First-principles data

crystal	space group	system	method	remark	result	measured
monoclinic double perovskite Sr2InNbO6	-	-	revPBE+D3	-	lattice parameter a 5.742 angstrom; unit-cell edge length b 5.791 angstrom; length of lattice vector c 9.967 angstrom; lattice angle β 125.26 degrees	a = 5.735, b = 5.742 Å (neutron powder diffraction, on the paper's own axes)
CsBiGeS4	P21/c	at the r2SCAN+rVV10 geometry	DD-r2SCANH with spin-orbit coupling	-	calculated band gap 2.6 eV	CsBiGeS4 (monoclinic): band gap = 2.28 eV
Bi6Cu3S10I	Pnma	-	rVV10	-	E_form -0.4 eV/atom	-
hexagonal Fe2P	-	-	r2SCAN	-	cohesion energy 4.55 eV/atom	-
BaGa2Ge2O8	P21/c	-	r2SCAN+rVV10	-	cohesion energy 5.26 eV/atom	-
monoclinic NaNiO2	-	-	B3LYP	-	C33 212 GPa; C44 64.3 GPa; C66 92.4 GPa	-
RbBi2	Fd-3m	-	r2SCAN	-	lattice parameter a 9.628 angstrom	a = 9.601 Å (C15 Cu2Mg type)
brownmillerite Sr2Co2O5	Ima2	-	HSEsol	in its own antiferromagnetic order	magnetization M 0.0 Bohr magnetons per atom	-
RbH2PO4	I-42d	-	BEEF-vdW	-	volume 14 Å³/atom	RbH2PO4 (Fdd2): volume = 13.04 Å³/atom (diffraction)
vacancy-ordered double perovskite Cs2SnI6	-	-	r2SCAN	-	E_form -1.1 eV/atom	-
Ag7PbP3S12	P21/c	-	SCAN	-	E_form -0.3 eV/atom	-
rock-salt AgCl	Fm-3m	on the r2SCAN structure	an optimally tuned hybrid with spin-orbit coupling	-	calculated band gap 3.7 eV	band gap = 3.3 eV (rock-salt, indirect)